Calculated properties

r2SCAN gives sodium peroxide in #189 a bulk modulus of 58 GPa.

r²SCAN+rVV10 predicts that Sn7PbSr8K8HCl38F in #1 has a bulk modulus of 28 GPa.

As measured, MgCO3 (R-3c) has a bulk modulus of 107 GPa (calcite structure, powder, 300 K, high-pressure energy-dispersive XRD). r²SCAN+rVV10 predicts that calcite-type magnesium carbonate has a bulk modulus of 122 GPa.

r²SCAN+U predicts that FeVSi2O6 in C2/c has a bulk modulus of 106 GPa.

As measured, Ca(N3)2 (Fddd) has a bulk modulus of 31 GPa. r2SCAN gives calcium azide in #70 a bulk modulus of 52 GPa.

Experimentally, Bi2Te3 (R-3m) has a bulk modulus of 28.1 GPa (powder, equation-of-state fit below 3.2 GPa). r²SCAN+D4 predicts that alpha-bismuth telluride has a bulk modulus of 26 GPa.

r2SCAN gives AlPd6Ta in #194 a bulk modulus of 209 GPa.

r²SCAN+rVV10 predicts that AgAc2S in #63 has a bulk modulus of 60 GPa.

r2SCAN predicts that Al6MoTi in #65 has a bulk modulus of 134 GPa.

r2SCAN gives TaGeSi in #153 a bulk modulus of 179 GPa.

r2SCAN predicts that IrRbO3 in #194 has a bulk modulus of 65 GPa.

When PtO2 (Pa-3) is measured, the bulk modulus is 314 GPa. r²SCAN+rVV10 gives α-PtO2 in P-3m1 a bulk modulus of 100 GPa.